Calculated properties

- 19H-SiC (P3m1), +1.5% uniaxial strain along [0001]: DFT (PBEsol) effective mass of electrons 0.41 m_0 [expt.: unstrained SiC (phase not stated): electron mass = 0.6 m_e (mean value)]
- Mg<sub>5</sub>ZnO<sub>6</sub> (magnesium zinc oxide) (No. 10): DFT (PBEsol) (remark: doubtful: it includes the strain energy of another functional's geometry) ΔE<sub>f</sub> -2.53 eV per atom
- CdHgS<sub>2</sub> (cadmium mercury sulfide) (No. 115), -2.25% (001) biaxial strain, out-of-plane dimension fixed: DFT (PBEsol) frequency of the lowest Γ-point optical mode (negative values denote imaginary frequencies) 22.38 cm⁻¹
- WMoTe<sub>4</sub> (tungsten molybdenum telluride) (No. 164): rev-vdW-DF2 cell volume per atom 25.4 A^3/atom
- Li2Pt7Pd7 (Cm): AM05 density of states N(E) averaged over approximately E<sub>F</sub> ± 0.4 eV 1.090 states/eV per atom
- h-boron nitride (No. 194), -2.25% equibiaxial strain in (0001): non-SCC DFTB+LJ (tight binding) (remark: doubtful) directional harmonic mean hole mass ⟨1/m<sub>h</sub>*⟩⁻¹ 0.867 m_0
- In<sub>5</sub>AlN<sub>6</sub> (indium aluminum nitride) (No. 156): PET-MAD-S 1.6 (machine-learned potential) cell volume per atom 14.7 A^3/atom
- Zn<sub>4</sub>S<sub>3</sub>Se (No. 156): DFT (PBEsol) cell volume per atom 20.0 A^3/atom
- Ba<sub>4</sub>PbO<sub>5</sub> (barium lead oxide) (No. 139), at the lattice parameters of Ba<sub>4</sub>CaO<sub>5</sub>: DFT (PBE) nearest-neighbor distance averaged over all atoms 2.683 Å, mean distance d<sub>avg</sub> of the 2 nearest atoms from the Pb site 2.640 Å
- HfMoN<sub>2</sub> (hafnium molybdenum nitride) (No. 187), -0.8% [1-100] uniaxial strain: DFT (PBEsol) lattice parameter a 3.589 Å, c-axis length 4.387 Å, crystallographic density D<sub>x</sub> 10.19 g/cm3, nearest-neighbor distance averaged over all atoms 2.076 Å, minimum first-shell distance around Hf 2.077 Å, longest Hf–X distance (X = first-shell neighbor) 2.193 Å
- SnSi<sub>4</sub>Ge<sub>5</sub> (No. 8): DFT (PBEsol) (remark: doubtful: the gap is so narrow that the bands may be inverted) directional harmonic mean hole mass ⟨1/m<sub>h</sub>*⟩⁻¹ 0.114 m_0
- WMoFeB<sub>2</sub> (tungsten molybdenum iron boride) (No. 65): DFT (PBEsol) lattice parameter a 8.063 Å, lattice constant b 8.075 Å, c-axis length 3.150 Å, crystallographic density D<sub>x</sub> 11.57 g/cm3, nearest-neighbor distance averaged over all atoms 2.117 Å
- MgZnO2 (P-4m2), -1.6% biaxial strain in the (110) plane: DFT (PBE) cell volume per atom 12.1 A^3/atom
- zinc-blende SnGe, at a pressure of 6 GPa: PET-MAD-S 1.6 (machine-learned potential) cell volume per atom 26.4 A^3/atom
- W4S3Se5 (Pm), +1.2% shear strain between [010] and [001]: GW (G₀W₀@PBE) calculated E<sub>g</sub> (direct) 1.496 eV
- LiLaMo<sub>2</sub>O<sub>8</sub> (lithium lanthanum molybdenum oxide) (No. 82): SevenNet-0 (machine-learned potential) frequency of the lowest Γ-point optical mode (negative values denote imaginary frequencies) -182.1 cm⁻¹
- Sr<sub>2</sub>HfTiO<sub>6</sub> (strontium hafnium titanium oxide) (No. 123), -1% [100] uniaxial strain: DFT (PBEsol) E(ε) − E(0) 1.108 meV per atom, uniaxial stress (tension positive) -2.645 GPa
- zinc-blende indium phosphide (No. 216): GFN1-xTB (tight binding) G<sub>VRH</sub> 25.89 GPa, Hill-averaged Young's modulus 68.91 GPa, elastic constant C<sub>11</sub> 91.22 GPa, elastic constant C<sub>12</sub> 56.33 GPa, elastic constant C<sub>44</sub> 33.73 GPa, ν<sub>H</sub> 0.331 [expt.: shear modulus = 33 GPa, Young's modulus = 95 GPa (polycrystal), C11 = 101.1 GPa, C12 = 56.1 GPa (298 K), C44 = 45.6 GPa, Poisson's ratio = 0.36]
- Cu-In compound CuIn<sub>2</sub> (No. 225): DFT-LDA calculated VBM–CBM gap 0.00 eV
- Ga<sub>4</sub>Al<sub>3</sub>P<sub>7</sub> (gallium aluminum phosphide) (No. 160): PET-MAD-S 1.6 (machine-learned potential) ΔE<sub>f</sub> -0.61 eV per atom
- isoferroplatinum (Pt<sub>3</sub>Fe): r2SCAN meta-GGA (remark: not the ground state) net spin moment 1.19 μB per atom [expt.: Fe0.25Pt0.75 (alloy, Fm-3m): saturation moment per atom = 0.94 μB (4.2 K, magnetization)]
- α-zirconium monosilicide: DFT-LDA cell volume per atom 16.9 A^3/atom [expt.: volume = 17.41 Å³/atom (diffraction)]
- lead tetrafluoride, sheet: DFT (PBE) lattice parameter a 4.370 Å, nearest-neighbor distance averaged over all atoms 2.059 Å, thickness excluding van der Waals radii 3.949 Å
- Pr-Ni-Cu-Tl compound PrNi<sub>2</sub>Cu<sub>4</sub>Tl<sub>6</sub> (No. 35): DFT (PBE) cell volume per atom 19.4 A^3/atom
- Na2KScF6 (Fm-3m): DFT (PBEsol) cell volume per atom 17.4 A^3/atom
- Hf-Au compound Hf<sub>2</sub>Au (No. 139), +4.5% equibiaxial strain in (001): r2SCAN meta-GGA cell volume per atom 20.7 A^3/atom [expt.: unstrained Hf2Au (I4/mmm): volume = 20.19 Å³/atom (diffraction)]
- Pr-Lu-Ag-Zn compound PrLuAgZn (No. 99): SevenNet-l3i5 (machine-learned potential) frequency of the lowest Γ-point optical mode (negative values denote imaginary frequencies) 61.18 cm⁻¹
- gold(I) iodide (No. 138), +3% equibiaxial strain in (001): PBE0 calculated E<sub>g</sub> (direct) 3.294 eV
- K2NiF4-type La<sub>2</sub>CoO<sub>4</sub>: SevenNet-l3i5 (machine-learned potential) frequency of the lowest Γ-point optical mode (negative values denote imaginary frequencies) 39.50 cm⁻¹
- Pt<sub>2</sub>Se<sub>3</sub>Te (No. 164): DFT-LDA (remark: doubtful: it includes the strain energy of another functional's geometry) ΔE<sub>f</sub> -0.39 eV per atom
- L10 PdPt: r2SCAN meta-GGA Debye temperature from elastic wave velocities 255.7 K
- Ga<sub>3</sub>AlO<sub>6</sub> (gallium aluminum oxide) (No. 8), at a pressure of 8 GPa: DFT (PBE) lattice parameter a 12.12 Å, lattice constant b 3.018 Å, c-axis length 5.757 Å, crystallographic density D<sub>x</sub> 5.388 g/cm3, nearest-neighbor distance averaged over all atoms 1.831 Å, minimum first-shell distance around Al 1.772 Å